Calculations on Bi2Si3O9 [P63/m, no. 176] (at 2 GPa) with GW (G₀W₀@HSE06) yield a computed smallest valence-to-conduction band gap at the same k-point of 5.991 eV.

Calculations on a two-dimensional structure of GeSb2Se4 with TASK yield a computed smallest valence-to-conduction band gap at the same k-point of 0.736 eV.

With DD-r²SCANH, we obtain for Ba4Al6O12Te [I-43m, no. 217] a computed smallest valence-to-conduction band gap at the same k-point of 4.880 eV.

With GW (G₀W₀@HSE06), we obtain for ordered Sc0.4In0.4Ga0.2N [R-3m, no. 166] a computed smallest valence-to-conduction band gap at the same k-point of 2.957 eV.

Calculations on the barium copper silver oxide Ba2CuAg3O4 [C2/m, no. 12] with r²SCANh yield a computed smallest valence-to-conduction band gap at the same k-point of 2.783 eV.

With M06-SX, we obtain for YZrSbO6 [P312, no. 149] a computed smallest valence-to-conduction band gap at the same k-point of 5.513 eV.

Calculations on BaCaPCl [R3m, no. 160] with HSE06 yield a computed smallest valence-to-conduction band gap at the same k-point of 2.243 eV.

Calculations on C34H20F4O2 [P-1, no. 2] with rev-vdW-DF2 yield a computed smallest valence-to-conduction band gap at the same k-point of 1.071 eV.

With BLYP+D3(BJ), we obtain for the lithium strontium bismuth antimonide Li4Sr4Bi3Sb [I4mm, no. 107] (+1.5% uniaxial strain along [100]) a computed smallest valence-to-conduction band gap at the same k-point of 0.921 eV.

Calculations on LiGaSe2 [P-4m2] with r2SCAN yield a computed smallest valence-to-conduction band gap at the same k-point of 1.806 eV. When LiGaSe2 (Pna21) is measured, the band gap is 3.3 eV (powder, diffuse reflectance).

With HSE06, we obtain for cubic double perovskite Ba2BiTaO6 a computed smallest valence-to-conduction band gap at the same k-point of 3.707 eV and a hole conductivity effective mass (directional harmonic mean) of 0.348 m0. In experiments on Ba2BiTaO6 (R-3), the band gap is 3.2 eV (film, 40 nm, optical absorption).

Calculations on the scandium lanthanum selenide ScLaSe3 [P21/m, no. 11] with HSE12 yield a computed smallest valence-to-conduction band gap at the same k-point of 1.796 eV.

Calculations on β-BeO (+1% biaxial strain in the (001) plane, other dimensions held) with LDA yield a computed smallest valence-to-conduction band gap at the same k-point of 7.025 eV. Experiment gives unstrained BeO (wurtzite, P63mc) a band gap of 10.6 eV.

With r2SCAN, we obtain for ordered CuAl0.5Ga0.5Te2 [Pc, no. 7] a computed smallest valence-to-conduction band gap at the same k-point of 0.876 eV. When CuAl0.5Ga0.5Te2 (alloy, I-42d) is measured, the band gap is 1.42 eV (nanostructure).

Calculations on the magnesium aluminum tin oxide MgAl2SnO6 [P-3m1, no. 164] with TM yield a computed smallest valence-to-conduction band gap at the same k-point of 0.304 eV.

Calculations on Tl4HClBr2 [P2/m, no. 10] with vdW-DF-C09 yield a computed smallest valence-to-conduction band gap at the same k-point of 2.137 eV.

With HSE06, we obtain for the lanthanum yttrium aluminum oxide La4Y3AlO12 [P-1, no. 2] (-1.2% biaxial strain in the (100) plane) a computed smallest valence-to-conduction band gap at the same k-point of 6.064 eV.

With MN15, we obtain for Ga2Al5P4As3 [R3m] a computed smallest valence-to-conduction band gap at the same k-point of 4.052 eV.

Calculations on PS3F [Pc, no. 7] (+3.6% biaxial strain in the (100) plane) with revPBE0 yield a computed smallest valence-to-conduction band gap at the same k-point of 4.208 eV.

With LDA (VWN), we obtain for the Li-Ti-Rh-Pb compound LiTiRhPb [F-43m, no. 216] (on the lattice of LiZrRhPb) a computed smallest valence-to-conduction band gap at the same k-point of 1.244 eV.

Calculations on In3Al2P4As [R3m] with PBEsol yield a computed smallest valence-to-conduction band gap at the same k-point of 0.759 eV.

Calculations on the rubidium niobium oxide Rb3NbO8 [I-42m, no. 121] with evGW@r²SCAN yield a computed smallest valence-to-conduction band gap at the same k-point of 7.206 eV.

Calculations on CdSnZn2O4 [Pmm2] with HSE06 yield a computed smallest valence-to-conduction band gap at the same k-point of 2.095 eV.

With TPSS, we obtain for Y2GaInN4 [Cmmm] (remark: doubtful: the cell's symmetry or starting geometry may have kept it from a lower structure) a computed smallest valence-to-conduction band gap at the same k-point of 0.713 eV.

Calculations on the hafnium titanium sulfide HfTi2S6 [C2/m, no. 12] (on the lattice of HfZr2S6) with HSE12s yield a computed smallest valence-to-conduction band gap at the same k-point of 1.360 eV.

With GW (G₀W₀@r²SCAN), we obtain for C8H7IO2Ru [P-1, no. 2] a computed smallest valence-to-conduction band gap at the same k-point of 4.682 eV.

With HSE06, we obtain for Mg2CdS2Te [Cmc21, no. 36] (+4.5% biaxial strain in the (001) plane, other dimensions held) a computed smallest valence-to-conduction band gap at the same k-point of 2.738 eV, a ΔE vs. the undeformed cell of 35.30 meV/atom and an average in-plane stress (tensile positive) of 4.384 GPa.

With PBE0-1/3, we obtain for ordered Ir2Te1.25S1.75 [P1, no. 1] (-1.2% biaxial strain in the (001) plane) a computed smallest valence-to-conduction band gap at the same k-point of 1.706 eV and a median of the energy distribution of optical transitions of 4.684 eV.

Calculations on AlPSSe3 [P1] with HSE06 yield a computed smallest valence-to-conduction band gap at the same k-point of 2.758 eV.

With MN12-SX, we obtain for C8H4N2Se2 [P21/c, no. 14] a computed smallest valence-to-conduction band gap at the same k-point of 3.727 eV.

Calculations on ordered In0.5Ga0.5Se [P42/m, no. 84] with M06-SX yield a computed smallest valence-to-conduction band gap at the same k-point of 2.659 eV and a median of the energy distribution of optical transitions of 5.482 eV.

With HSE06, we obtain for Al3B2As4Sb [Cm, no. 8] a computed smallest valence-to-conduction band gap at the same k-point of 1.559 eV.